Simulation summary

compound; space group; case; theory; remark; result; lab value
CdNi6Sb; P4/mmm, No. 123; -; r²SCAN; the magnetic order is undecided; "largest atomic moment 0.60 μB; magnetisation 0.00 T; size of the spin polarisation at Fermi level 0.0 %; lead of parallel spins over the best other order -3.7 meV per magnetic atom"; -
InAs grown cation-first on GaIn3PAs3 that is strained by +1%; -; -; GGA-PBEsol; -; size of the barrier's strain 1.65 %; -
CdO4S; Cmcm, No. 63; gap: HSE06, wavelength: 589, thickness: 500; an independent-particle absorption spectrum (r²SCAN, shifted to HSE06's gap); -; Abbe number 67.6; -
Ba3O5Ti; P6_3mc, No. 186; -; r²SCAN; -; formation energy -3.16 eV per atom; -
Te3Th; P2_1/m, No. 11; -; rev-vdW-DF2; -; formation energy -0.95 eV per atom; -
BeCa2F6; C2/c, No. 15; -; PBEsol ΔSCF, scaled to measurement; -; estimated energy of Ce³⁺'s lowest 4f-5d absorption 4.37 eV; -
negatively charged NV center in diamond with a cap germanium atom, a strain of (+2, +1, 0)% and 0.57% carbon-13 abundance; -; -; r²SCAN hyperfine tensors in a cluster-correlation expansion; -; "Ramsey time T2* 3.12 µs; Hahn-echo time T2 1.75 ms"; -
MoSe2: monolayer MoSe2 with 1 F, 1 Mo and 1 O added, and 1 Se removed, structure ef604a; -; -; our DFT code (PBEsol); -; energy from the start -0.35 eV; -
Be2O3Zn; Cc, No. 9; -; HSE; -; calculated least direct gap 5.56 eV; -
HfPd; Cmcm; (001) surface; r²SCAN; -; surface energy 1.96 J/m²; -
ZnTe, doped with 10^16 cm⁻³ As, grown at 1000 °C with anion share 0.3 and 10^−1 bar of hydrogen, annealed at 500 °C; -; -; VASP (PBEsol); -; "log10 of the holes per cm³ 18.59; acceptor level 0.0447 eV; log10 of the solubility per cm³ 20.43; supersaturation -1.58 eV"; -
crystal of ZnTe grown at anion share 0.3 and a temperature of 1000 °C, with phosphorus doping of 10^19 per cm³; -; -; VASP (PBEsol with hybrid band edges); in holes, at the solubility limit; log10 of the doping limit per cm³ 19.30; -
Pt2Te3; Pmmn; -; r²SCAN+D4; -; volume 28.7 Å³ per atom; Pt2Te3 (R-3m): volume = 23.54 Å³/atom (diffraction)
MoB2P4; P3m1; -; r²SCAN; -; magnetic moment 0.00 μB per atom; -
BiSnTe4Y; P2_1/m, No. 11; -; r²SCAN+rVV10; -; calculated band gap 0.45 eV; -
Cd3LaP3; Pnma, No. 62; -; r²SCAN; -; formation energy -0.62 eV per atom; -
ordered Hg0.75Cd0.25; P6_3/m, No. 176; -; r²SCAN; -; formation energy 0.02 eV per atom; -
Ra2BaZrO5; Ima2; -; r²SCAN; -; calculated band gap 2.96 eV; -
Cu3O4P; C2/c, No. 15; -; HSE; -; calculated least direct gap 2.49 eV; -
ZnSe with 50% ZnTe, doped with 10^18 cm⁻³ P, grown at 600 °C with anion share 0.5; -; -; VASP (PBEsol with hybrid band edges); -; "log10 of the holes per cm³ 17.30; log10 of the compensating charge per cm³ 16.58; log10 of the solubility per cm³ 16.76; supersaturation 0.410 eV"; -
AsS3Y3; R3c, No. 161; -; r²SCAN; -; "density 4.82 g/cm³; energy above competing phases 78 meV/atom; cohesive energy 5.60 eV/atom"; -
Cu3Pt overlayer on Re(0001) (+0.8% strain, 90 °C); -; -; VASP (RPBE); -; "lowest exchange energy with the second layer 0.76 eV; CO adsorption energy -1.58 eV; M-CO stretch of atop CO 463 cm⁻¹; C-O stretch of atop CO 2047 cm⁻¹"; -
cubic Br3CsPb; -; -; r²SCAN+rVV10; -; volume 40.8 Å³ per atom; volume = 40.45 Å³/atom (diffraction)
CsGdO2; P6_3/mmc, No. 194; -; r²SCAN; -; "density 7.01 g/cm³; energy above competing phases -51 meV/atom; cohesive energy 5.41 eV/atom"; -